First-principles data

- La2GaTe (#166): DFT-HSE06 volume 33 Å^3/atom
- tetragonal CaTiO3, uniaxially strained by -1.5% along [110]: DFT-HSE06 volume 11 Å^3/atom [experiment: unstrained CaTiO3 (I4/mcm): volume = 11.76 Å³/atom (298 K, diffraction)]
- Zn7Cu (#69), biaxially strained by -1.5% in the (010) plane: DFT-HSE06 volume 14 Å^3/atom
- In7GaSb8 (#115): PET-MAD-S 1.6+D3(BJ) (machine-learned potential) volume 34 Å^3/atom
- Ni5AgIn9 (#157), biaxially strained by -1% in the (0001) plane: MACE-MPA-0 (machine-learned potential) volume 19 Å^3/atom
- Fe5Al3 (#65), uniaxially strained by +1.5% along [001]: PET-OMat-S (machine-learned potential) volume 12 Å^3/atom
- Sr4SeTe3 (#65), uniaxially strained by +2.4% along [100]: DFT-r2SCAN volume 36 Å^3/atom
- LaCoAs (#109): DFT-PBEsol volume 20 Å^3/atom
- YScSe (#129), biaxially strained by +1.6% in the (001) plane: DFT-PBEsol volume 22 Å^3/atom
- InGa2BAs4 (R3m): PET-OMat-S (machine-learned potential) volume 23 Å^3/atom
- AuCl3 (#14): rev-vdW-DF2 volume 26 Å^3/atom [experiment: volume = 26.81 Å³/atom (diffraction)]
- Ag2InO4 (#88): DFT-PBEsol volume 12 Å^3/atom
- YGa (#63): DFT-PBEsol volume 23 Å^3/atom [experiment: volume = 23.79 Å³/atom (diffraction)]
- Ca2FePbO6 (#87): CHGNet 0.3.0 (machine-learned potential) (remark: not the ground state) volume 13 Å^3/atom
- Ag3Ru4 (R-3m): DFT-r2SCAN volume 15 Å^3/atom
- In2S3 (Cc), -3% uniaxial strain along [010]: DFT-HSE06 volume 27 Å^3/atom [experiment: unstrained In2S3 (R-3c): volume = 21.83 Å³/atom (diffraction)]
- Ru3PdGa4 (#166): SevenNet-l3i5 (machine-learned potential) volume 14 Å^3/atom
- Zn4HgS2Te3 (#8): DFT-r2SCAN volume 26 Å^3/atom
- VZnGa2 (I-4m2), +2.4% uniaxial strain along [001]: PET-MAD-S 1.6 (machine-learned potential) volume 14 Å^3/atom
- β-MoB, biaxially strained by -0.5% in the (100) plane: DFT-PBEsol volume 10 Å^3/atom [experiment: unstrained MoB (I41/amd): volume = 10.23 Å³/atom (diffraction)]
- Sc3Sn (#221): vdW-DF-C09 volume 22 Å^3/atom
- Cs2ZnSi (#63): PET-MAD-S 1.6 (machine-learned potential) volume 38 Å^3/atom
- LaIrGaSi (#63): DFT-HSE06 volume 20 Å^3/atom
- CsLiTeBr4Cl2 (#5), pressurized to 4 GPa: DFT-HSE06 volume 30 Å^3/atom